Calculated properties

Sn₂Ra₃Te₆ (#167), compare: mixture by RPBE → volume in RPBE 48.42 Å³ per atom, formation energy in RPBE -0.997 eV per atom
Ba8ScHf3Ta4O24 (Pm-3m), compare: mixture by RPBE → volume in RPBE 14.73 Å³ per atom, formation energy in RPBE -2.917 eV per atom
AuCaSb (#186), compare: elements by RPBE → volume in RPBE 26.78 Å³ per atom, formation energy in RPBE -0.801 eV per atom; vs expt.: AuCaSb (P63/mmc): volume 23.85 Å³/atom (diffraction)
NiLiN (#26), compare: mixture by RPBE → volume in RPBE 13.81 Å³ per atom, formation energy in RPBE 0.004 eV per atom, largest moment on an atom in RPBE 0.45 μB
Mn2WSi (Fm-3m), compare: mixture by RPBE → volume in RPBE 12.34 Å³ per atom, formation energy in RPBE -0.245 eV per atom
MgGeV₂O₈ (#12), compare: mixture by RPBE → volume in RPBE 12.65 Å³ per atom, formation energy in RPBE -2.106 eV per atom
Mg₁₆BiSi₇O₃₁F (#160), compare: mixture by RPBE → volume in RPBE 10.43 Å³ per atom, formation energy in RPBE -2.484 eV per atom
Zr3Pt3Sb4 (I-43d), compare: mixture by RPBE → volume in RPBE 21.72 Å³ per atom, formation energy in RPBE -0.781 eV per atom
BiSI (#164), compare: structure by RPBE → volume in RPBE 44.42 Å³ per atom, formation energy in RPBE -0.392 eV per atom; vs expt.: BiSI (Pnma): volume 29.62 Å³/atom (diffraction), formation enthalpy -121.7 kJ/mol (powder, 298 K, EMF of concentration cells)
Ta₄N₅ (#87), compare: mixture by RPBE → volume in RPBE 11.48 Å³ per atom, formation energy in RPBE -0.906 eV per atom
Al₂MoTiSi₂ (#22), compare: mixture by RPBE → volume in RPBE 15.11 Å³ per atom, formation energy in RPBE -0.377 eV per atom
Sc₂Y₂SrSi₂S (#129), compare: mixture by RPBE → volume in RPBE 24.82 Å³ per atom, formation energy in RPBE -0.984 eV per atom, largest moment on an atom in RPBE 0.16 μB
Th7Co4Ge2Si7 (Pm), compare: mixture by RPBE → volume in RPBE 20.97 Å³ per atom, formation energy in RPBE -0.738 eV per atom, largest moment on an atom in RPBE 0.00 μB